Task: estimate the HSE06+D3 result for cubic AlSb.
Answer: energy of formation -0.2 eV/atom
As measured, it has a formation enthalpy of -50.4 kJ/mol, or -0.261 eV per atom.

Task: estimate the DFT (r2SCAN) result for CuNbS2 in P63/mmc, No. 194.
Answer: bulk modulus 110 GPa

Q: What does r2SCANh give for ordered Ga0.5Al0.5N in P3m1, No. 156?
A: The energy of formation is -1.2 eV/atom.

Task: estimate the r2SCAN+rVV10 result for LaPt2Si2 in P4/nmm, No. 129.
Answer: bulk modulus 157 GPa

Q: What does DFT (r2SCAN) give for the (10-11) face of Sc5MgGa3 in P63/mcm, No. 193?
A: The surface energy is 1.3 J/m2.

Task: estimate the r2SCAN+U+rVV10 result for GaMoO4 in I41md, No. 109.
Answer: volume 11 Å³/atom

Q: What does r2SCAN+rVV10 give for HgZn2S3 in Cc?
A: The volume is 21 Å³/atom.

Task: estimate the r2SCAN+U result for neutral V_O in AgMn6As7O24 in P21/m, No. 11.
Answer: change of the net moment by a vacancy 0.00 μB

Q: What does hybrid DFT (HSE06) give for Cu3PSe2S2 in Pmn21?
A: The theoretical least direct gap is 1.79 eV, the theoretical band gap with spin-orbit coupling is 1.77 eV, the density is 4.81 g/cm³ and the energy above competing phases is 20 meV/atom.

Task: estimate the DFT (r2SCAN) result for HfTi4N6 in C2/m.
Answer: energy of formation -1.8 eV/atom

Q: What does DFT (r2SCAN) give for Ra2Nb5O9 in P4/mmm, No. 123?
A: The shear modulus is 115 GPa and the Young's modulus is 288 GPa.

Task: estimate the hybrid DFT (HSE06) result for Li3GdS3 in P-31m.
Answer: theoretical least direct gap 3.94 eV and theoretical band gap with spin-orbit coupling 3.67 eV

Task: estimate the r2SCAN+rVV10 result for the (041) surface of YOsB4 in Pbam.
Answer: work function 4.3 eV

Q: What does r2SCAN+rVV10 give for AuSn5Se4 in I4/mmm?
A: The density is 7.17 g/cm³, the energy above competing phases is 57 meV/atom, the cohesive energy is 3.55 eV/atom and the states at Fermi level is 0.21 per eV per atom.

Task: estimate the DFT (r2SCAN) result for Ti8N in P-3m1, No. 164.
Answer: energy of formation -0.5 eV/atom

Task: estimate the r2SCAN+rVV10 result for LaAg8Te6 in R-3, No. 148.
Answer: energy of formation -0.3 eV/atom

Q: What does B3LYP give for Ca7Zn24GeO32 in P1, No. 1 (without spin polarization)?
A: The density is 4.68 g/cm³.

Task: estimate the G₀W₀@r2SCAN result for CaAlO(BO3) in Ccc2.
Answer: theoretical band gap by G0W0 8.04 eV

Q: What does r2SCAN+U give for La2Ni2O5 in C2/c?
A: The energy of formation is -2.6 eV/atom.

Q: What does r2SCAN+U+rVV10 give for LaNi4Sb3O12 in P1?
A: The theoretical least direct gap is 2.63 eV.

Q: What does DFT (r2SCAN) give for AgRhTe4 in P2/m?
A: The energy of formation is -0.2 eV/atom.

Task: estimate the DFT (r2SCAN) result for Sr3Cu2In3 in C2/m, No. 12.
Answer: bulk modulus 36 GPa

Task: estimate the DFT (r2SCAN) result for the (100) face of ordered ZnSn0.5Si0.5As2 in I-4, No. 82 (remark: on (100), C next to Zn, O to Sn and Zn).
Answer: energy of CO2's fragments side by side in r2SCAN 0.27 eV

Task: estimate the r2SCAN+rVV10 result for the (110) face of CuAuInAlTe4 in I-4, No. 82.
Answer: surface energy 0.7 J/m2